Computed values

compound & space group & system & theory & V/N [Å³/atom] & experiment \\
\hline
GeO8PbSi2 & P3m1 & - & DFT (PBEsol) & 20.9 & - \\
rhombohedral indium oxide & - & (11-20) in-plane biaxial strain of +1% & PET-OMat-S+D3(BJ) (machine-learned potential) & 13.2 & unstrained In2O3 (R-3c): volume = 12.61 Å³/atom (diffraction) \\
rock-salt germanium carbide & - & - & GFN1-xTB (tight binding) & 10.6 & - \\
BInSb2 & R3m & - & TPSS & 26.4 & - \\
Cd5PbSeTe5 & P3m1 & - & MACE-MPA-0 (machine-learned potential) & 37.6 & - \\
anatase-type tin dioxide & - & - & DFT (PBE) & 14.2 & SnO2 (P42/mnm): volume = 11.92 Å³/atom (diffraction) \\
Se3TeW2 & P3m1 & - & PBE+D3(BJ) & 20.9 & - \\
HfN2Zr & R3m & - & PET-MAD-S 1.6 (machine-learned potential) & 15.0 & - \\
HfO6Sr2Ti & Pmm2 & uniaxial strain ε = +1.5% along [100] & MACE-MPA-0 (machine-learned potential) & 13.5 & - \\
Ag2HN & R3m & - & r2SCAN meta-GGA & 13.3 & - \\
AsPSeTe2 & R3m & - & r2SCAN+rVV10 & 25.5 & - \\
MoSn2 & P6222 & (0001) in-plane biaxial strain of +1.6% & DFT (PBEsol) & 19.5 & - \\